1. tetragonal As4 Cd1 Si2 Zn1 (I-4, no. 82), +2% biaxial strain in the (100) plane, other dimensions held: HSE06 theoretical energy gap 1.39 eV
2. tetragonal C1 Si11 (P-4m2, no. 115): TPSS theoretical energy gap 0.00 eV
3. tetragonal Ge1 La1 N1 Pd1 (P4/nmm, no. 129): r2SCAN+D3(BJ)-ATM N(E) within ~0.2 eV of EF 0.390 states/eV per atom
4. CaLaAgSeTe2 (Cmcm), on the lattice of SrLaAgSeTe2: PET-OMat-S (machine-learned potential) lowest optical-branch frequency at the BZ center (negative for an imaginary mode) 38.30 1/cm
5. SrPd5 (P6/mmm): r2SCAN+rVV10+SOC volume per atom 18.3 Å3/atom [lab value: volume = 18.66 Å³/atom (diffraction)]
6. hexagonal As2 W1 (P63/mmc, no. 194): r2SCAN lowest optical-branch frequency at the BZ center (negative for an imaginary mode) 51.96 1/cm
7. rhombohedral Fe1 Ni1 O3 (R-3, no. 148): r2SCAN (remark: without LO-TO splitting) highest optical phonon frequency at Γ 606 1/cm
8. cubic Al1 Ir1 Mn1 Pt1 (F-43m, no. 216): MS0 volume per atom 13.9 Å3/atom